ZrMo2O8 (space group P-3m1) by PET-OMAD-S+D3(BJ) (machine-learned potential) => volume 15.8 A^3/atom; vs experiment: ZrMo2O8 (C2/c): volume = 13.00 Å³/atom (diffraction)
Cd3Zn3SSe5 (space group P3m1, No. 156) by vdW-DF-cx => calculated band gap Eg 0.69 eV
Zr5SnN8 (space group F-43m, No. 216) by DFT-HSE06 => average electron effective mass 0.50 m_e
TaNbVN3 (space group P3m1, No. 156) by PBEsol+DMFT => largest long-lived d-shell local moment in the paramagnetic state 0.028 μ_B, largest unscreened (instantaneous) d-shell local moment 1.684 μ_B, mass enhancement m*/m 1.134